Computed values

1. Janus SnSSe in P3m1, sheet, 4 layers: PBE+D3(BJ) (remark: doubtful) E_vac − E_CBM 5.04 eV
2. Hf3S4Se2, nanosheet: DFT (PBE) E_vac − E_CBM 5.05 eV
3. potassium aluminum molybdate(10-10) slab in P-3m1, 9.7 Å film: r2SCAN meta-GGA E_vac − E_CBM 5.96 eV
4. BeHgTe3Zn(010) slab in Cm, 8.5 Å film: LAK E_vac − E_CBM 3.34 eV
5. stishovite (SiO2) in P42/mnm, (001) surface, 5.4 Å film: DFT (PBEsol) E_vac − E_CBM 3.77 eV [measured: SiO2 (amorphous): electron affinity = 0.9 eV (298 K)]
6. ZrSiO4 in I41/amd, (110) surface, 7.1 Å film: PBE0@PBE E_vac − E_CBM 2.55 eV
7. rock-salt MgS in Fm-3m, (001) surface, 7.8 Å film: DFT (PBE) E_vac − E_CBM 2.82 eV
8. AsGa2P(100) slab in P-4m2, 17.7 Å film: PBEsol+D3 E_vac − E_CBM 4.07 eV
9. MoSSe in P3m1, nanosheet, 5 layers: r²SCAN+rVV10 (remark: doubtful) E_vac − E_CBM 3.84 eV
10. silver chromium disulfide(11-20) slab in R3m, 6.9 Å film: DFT (PBEsol) E_vac − E_CBM 4.72 eV
11. lithium metasilicate(110) slab in Cmc2_1, 4.7 Å film: r2SCAN meta-GGA E_vac − E_CBM 1.39 eV
12. gallium(II) sulfide, nanosheet: HSE06 hybrid DFT E_vac − E_CBM 3.37 eV
13. wurtzite aluminum nitride(10-10) slab, 5.4 Å film: PW91 E_vac − E_CBM 3.22 eV [measured: AlN (P63mc): electron affinity = 1.9 eV]
14. Al2CaPbSi(11-20) slab in P3m1, 8.7 Å film: DFT (PBE) E_vac − E_CBM 3.50 eV
15. GeSe6Sn2 in C2/m, nanosheet, 2 layers: PBE+D3(BJ) E_vac − E_CBM 5.50 eV
16. zirconium diselenide(100) slab in Pca2_1, 6.7 Å film: rSCAN E_vac − E_CBM 3.34 eV [measured: ZrSe2 (P-3m1): electron affinity = 5.02 eV ((001) face, photoemission threshold minus known band gap)]
17. 1T-hafnium disulfide in P-3m1, nanosheet, 2 layers: DFT (PBEsol) E_vac − E_CBM 5.35 eV
18. β-Ga2O3 in C2/m, (100) surface, 11.9 Å film: HSE06@PBE E_vac − E_CBM 4.42 eV [measured: electron affinity = 4 eV (single crystal, (100) face, photoemission spectroscopy)]
19. BiSbSeTe2 in R3m, sheet, 1 layer: optB88-vdW E_vac − E_CBM 4.66 eV
20. TlI in Cmcm, sheet, 3 layers: HSE06@PBE E_vac − E_CBM 2.74 eV [measured: TlI (Cmcm): electron affinity = 3 eV (p-type)]
21. CdCs2F4(001) slab in I4/mmm, 22.3 Å film: r²SCAN+rVV10 E_vac − E_CBM 1.24 eV
22. scandium oxide(0001) slab in R-3c, 7.2 Å film: DFT (PBEsol) E_vac − E_CBM 3.54 eV
23. iron oxychloride in Pmmn, nanosheet, 2 layers: r2SCAN meta-GGA (remark: not the ground state) E_vac − E_CBM 6.43 eV
24. CdZnO2 in Cm, (010) surface, 5.1 Å film: DFT (PBEsol) E_vac − E_CBM 4.80 eV